DFT results

Calculations on Hf3NbO8 (space group Pmm2) (-0.75% uniaxial strain along [001]) with PBE yield a unit cell dimension a of 3.589 Å, a cell parameter along the b axis of 7.168 Å, a length of lattice vector c of 5.160 Å, a ρ of 9.461 g/cc, a nearest-neighbor distance averaged over all atoms of 2.054 Å and a shortest center-to-vertex distance in the Nb coordination polyhedron of 2.031 Å.
With PBE, we obtain for Sc3In2N5 (space group I4/mmm) a unit cell dimension a of 3.244 Å, a length of lattice vector c of 23.03 Å, a ρ of 5.953 g/cc and a nearest-neighbor distance averaged over all atoms of 2.249 Å.
With PBEsol, we obtain for Fe2Pt3Ni3 (space group P4mm) (+1% biaxial strain in the (001) plane) a unit cell dimension a of 3.783 Å, a length of lattice vector c of 7.078 Å, a ρ of 14.31 g/cc, a nearest-neighbor distance averaged over all atoms of 2.517 Å, a shortest center-to-vertex distance in the Ni coordination polyhedron of 2.452 Å and a longest Ni–neighbour distance in the first coordination sphere of 2.675 Å.
With PBEsol, we obtain for cubic perovskite lanthanum aluminium oxide (+1.5% uniaxial strain along [111]) a unit cell dimension a of 3.783 Å, a ρ of 6.562 g/cc, a nearest-neighbor distance averaged over all atoms of 2.045 Å, a shortest center-to-vertex distance in the O coordination polyhedron of 1.891 Å, a longest O–neighbour distance in the first coordination sphere of 1.891 Å and an average lateral strain of -0.285 %. In the lab, unstrained LaAlO3 (perovskite, Pm-3m) shows a = 3.79 Å (cubic perovskite cell). In the lab, unstrained LaAlO3 (perovskite, R-3c) shows a density of 6.532 g/cm³ (from unit-cell volume).
Calculations on orthorhombic manganese monophosphide (space group Pnma) (-1.5% uniaxial strain along [010]) with PBE yield a unit cell dimension a of 5.199 Å, a cell parameter along the b axis of 3.107 Å, a length of lattice vector c of 5.864 Å, a ρ of 6.024 g/cc, a nearest-neighbor distance averaged over all atoms of 2.263 Å and a shortest center-to-vertex distance in the P coordination polyhedron of 2.263 Å. In the lab, MnP (Pnma) shows a = 5.251, b = 3.167, c = 5.91 Å (single crystal, 298 K, single-crystal X-ray diffraction, on the paper's own axes). In the lab, unstrained MnP (Pnma) shows a density of 5.71 g/cm³.
Calculations on B11 ZrAg with PBE yield a unit cell dimension a of 3.494 Å, a length of lattice vector c of 6.649 Å, a ρ of 8.144 g/cc and a nearest-neighbor distance averaged over all atoms of 2.927 Å. In experiments on ZrAg (P4/nmm), a = 3.468, c = 6.603 Å (diffraction).
Calculations on TaMoSe3Te (space group P3m1) with rev-vdW-DF2 yield a unit cell dimension a of 3.431 Å, a length of lattice vector c of 13.23 Å, a ρ of 7.897 g/cc, a nearest-neighbor distance averaged over all atoms of 2.609 Å, a shortest center-to-vertex distance in the Se coordination polyhedron of 2.567 Å and a longest Se–neighbour distance in the first coordination sphere of 2.581 Å.
With PBE, we obtain for Cs2PdI2F4 (space group C2/m) a unit cell dimension a of 10.87 Å, a cell parameter along the b axis of 7.371 Å, a length of lattice vector c of 8.819 Å, a ρ of 4.078 g/cc, a nearest-neighbor distance averaged over all atoms of 2.405 Å and a lattice angle β of the conventional cell of 126.0 degrees.
With PBEsol, we obtain for CoNi2Si6 (space group Immm) a unit cell dimension a of 3.779 Å, a cell parameter along the b axis of 5.349 Å, a length of lattice vector c of 11.32 Å, a ρ of 5.005 g/cc, a nearest-neighbor distance averaged over all atoms of 2.302 Å and a shortest center-to-vertex distance in the Co coordination polyhedron of 2.294 Å.
With PBEsol, we obtain for GeSi3O8 (space group C2/m) a unit cell dimension a of 8.492 Å, a cell parameter along the b axis of 5.467 Å, a length of lattice vector c of 4.258 Å, a ρ of 4.785 g/cc, a nearest-neighbor distance averaged over all atoms of 1.778 Å and a lattice angle β of the conventional cell of 90.45 degrees.
With LDA, we obtain for Li2AuAgSn2 (space group P-6m2) (+2% biaxial strain in the (0001) plane) a unit cell dimension a of 4.725 Å, a length of lattice vector c of 5.860 Å, a ρ of 8.149 g/cc, a nearest-neighbor distance averaged over all atoms of 2.789 Å, a shortest center-to-vertex distance in the Sn coordination polyhedron of 2.728 Å and a longest Sn–neighbour distance in the first coordination sphere of 3.101 Å.
With r2SCAN, we obtain for CaCuP (space group P63/mmc) a unit cell dimension a of 4.011 Å, a length of lattice vector c of 7.892 Å, a ρ of 4.066 g/cc, a nearest-neighbor distance averaged over all atoms of 2.558 Å, a shortest center-to-vertex distance in the Ca coordination polyhedron of 3.042 Å and a longest Ca–neighbour distance in the first coordination sphere of 3.042 Å. When it is measured, a = 4.056, c = 7.805 Å (powder XRD).
With PBEsol, we obtain for SrPbTi2O6 (space group I-42m) a unit cell dimension a of 5.519 Å, a length of lattice vector c of 7.849 Å, a ρ of 6.760 g/cc, a nearest-neighbor distance averaged over all atoms of 2.097 Å, a shortest center-to-vertex distance in the O coordination polyhedron of 1.959 Å and a longest O–neighbour distance in the first coordination sphere of 1.962 Å.
Calculations on Fe2PbSb3O8 (space group Ama2) with PBE+U yield a unit cell dimension a of 6.153 Å, a cell parameter along the b axis of 12.22 Å and a length of lattice vector c of 12.25 Å.
With PBEsol, we obtain for AgCuMn2P2 (space group Pmm2) a unit cell dimension a of 3.516 Å, a cell parameter along the b axis of 3.516 Å, a length of lattice vector c of 6.417 Å, a ρ of 7.186 g/cc and a nearest-neighbor distance averaged over all atoms of 2.308 Å.
Calculations on Li2SrGeS4 (space group I-42m) with LDA yield a unit cell dimension a of 6.453 Å, a length of lattice vector c of 7.569 Å, a ρ of 3.186 g/cc, a nearest-neighbor distance averaged over all atoms of 2.361 Å, a shortest center-to-vertex distance in the Sr coordination polyhedron of 3.026 Å and a longest Sr–neighbour distance in the first coordination sphere of 3.107 Å. In experiments on it, a = 6.542, c = 7.751 Å (tetragonal) and the density is 3.027 g/cm³ (tetragonal, X-ray density).